Calculated properties

crystal, symmetry, system, theory, remark, result, experiment
rhombohedral Dy₂Fe₁₇C₃, "R3̄m, #166", -, PBE, -, volume 12 Å3/atom, -
rhombohedral PbSb₂P₂I₂, "R3m, #160", -, PBE, -, ΔE_f 0.1 eV/atom, -
tetragonal Hf₃SnS₈, "I4̄2m, #121", -, PBEsol, -, ΔE_f -1.2 eV/atom, -
cubic NiFe, "Pm3̄m, #221", -, PBE, -, unit-cell parameter a 2.853 Å; density ρ 8.192 g/cc; mean nearest-neighbor separation 2.471 Å, "NiFe (tetrataenite, P4/mmm): density = 8.28 g/cm³"
orthorhombic ordered Zr₀.₂₅Ti₀.₇₅N, "Cmmm, #65", +2% strain applied along the [100] axis, r2SCAN, -, distance from zirconium to the furthest atom in its first coordination sphere 2.257 Å; ⟨ε_⊥⟩ -0.460 %, -
orthorhombic CdZnSSe, "Pmm2, #25", +2.4% strain applied along the [010] axis, Stillinger-Weber (force field), -, volume 24 Å3/atom, -
cubic CdCoMn₄O₈, "F4̄3m, #216", -, r2SCAN, -, largest on-site spin moment 3.880 Bohr magnetons, -
NbP, I41md, -1% biaxial strain in the (001) plane, PBEsol, -, E(ε) − E(0) 3.776 meV/atom; mean in-plane normal stress in the tension-positive convention -3.837 GPa, -
GeCdSeTe, P-6m2, -, MACE-MPA-0 (machine-learned potential), doubtful: it includes the strain energy of another functional's geometry, ΔE_f -0.2 eV/atom, -
tetragonal SnGe₂Se₃, "I4/mmm, #139", -, PBEsol, -, unit-cell parameter a 4.036 Å; unit-cell edge length c 17.11 Å; density ρ 5.968 g/cc; mean nearest-neighbor separation 2.747 Å, -
Mn3GaN, Pm-3m, -0.8% biaxial strain in the (001) plane, r2SCAN, -, average DOS within approximately ±0.2 eV of the Fermi level 0.742 states/eV per atom; DOS spin polarization near E_F -33.69 %; largest on-site spin moment 2.832 Bohr magnetons, "unstrained Mn3GaN (cubic, Pm-3m): ordered moment = 2.34 μB (for Mn, 4.2 K)"
tetragonal lutetium tantalate, "P4̄m2, #115", -, GW (G₀W₀@PBE), doubtful, computed energy gap 2.3 eV, -
orthorhombic CrFeNi₂, "Pmmm, #47", -0.8% (001) biaxial strain, MEAM (force field), -, volume 11 Å3/atom, -
trigonal Y₂GaAlN₄, "P3m1, #156", at 3 GPa, PBE, without LO-TO splitting, highest phonon wavenumber at q = 0 (without LO–TO splitting) 762 cm^-1, -
CaGaSnH, P3m1, -, PW91, -, computed E_g^dir 0.684 eV, -
cubic Li₃Hg, "Fm3̄m, #225", "+1.6% equibiaxial strain in (110), other strain components zero", PBEsol, -, average DOS within approximately ±0.2 eV of the Fermi level 0.421 states/eV per atom; avg. Fermi velocity v_F 7.876 10⁵ m/s; E(ε) − E(0) 1.494 meV/atom; mean in-plane normal stress in the tension-positive convention 0.965 GPa, -
AuAg3, R-3m, -, PBEsol, -, volume 17 Å3/atom, -
monoclinic Ge₂As₂STe₄, "Cm, #8", -, SCAN, -, computed E_g^dir 0.361 eV, -
NiSb2O6, P-31m, on the lattice of NiAs2O6, LDA, -, magnetic moment per atom 0.2 μ_B/atom, -
monoclinic MgZn₅S₃Se₃, "Pm, #6", -, PBEsol, -, volume 21 Å3/atom, -
hexagonal manganese selenide, "P6₃/mmc, #194", -, PBEsol, not the ground state; without LO-TO splitting, highest phonon wavenumber at q = 0 (without LO–TO splitting) 199 cm^-1, -
tetragonal VPd₃, "I4/mmm, #139", -, PBE, -, ΔE_f -0.2 eV/atom, -
hexagonal Cs₂YAsSe, "P6̄m2, #187", +1.6% strain applied along the [112̄0] axis, PBE, -, volume 48 Å3/atom, -
rhombohedral KCd₄P₃, "R3̄m, #166", +3% (0001) biaxial strain, PET-OMAD-S (machine-learned potential), -, E(ε) − E(0) 13.74 meV/atom; mean in-plane normal stress in the tension-positive convention 2.941 GPa, -
rhombohedral antimony trisulfide, "R3̄m, #166", +0.75% (0001) biaxial strain, PBE+D3(BJ), without LO-TO splitting, highest phonon wavenumber at q = 0 (without LO–TO splitting) 284 cm^-1, -
trigonal HfSSe, "P3m1, #156", -, PBE, -, computed E_g^dir 1.653 eV, -
orthorhombic ordered AlP₀.₇₅As₀.₂₅, "Amm2, #38", +2.4% strain applied along the [010] axis, GFN1-xTB (tight binding), -, volume 22 Å3/atom, -
tetragonal CdZrO₂Br₂, "P4mm, #99", at 2 GPa, r2SCAN+rVV10, -, computed E_g^dir 2.024 eV, -
1T-TaSe2, P-3m1, -3% biaxial strain in the (0001) plane, r2SCAN+rVV10, -, volume 21 Å3/atom, unstrained TaSe2 (P63/mmc): volume = 21.67 Å³/atom (diffraction)
rhombohedral cesium oxide, "R3̄m, #166", "[0001], [11̄00] shear strain component = +4.5%", GLLB-SC, -, electron effective mass m* 0.52 m0, -
orthorhombic AlB₅P₆, "Amm2, #38", at 1 GPa, r2SCAN+rVV10, -, volume 17 Å3/atom, -
tetragonal KTi₂TaO₆, "P4mm, #99", -, PBE, not the ground state, volume 14 Å3/atom, -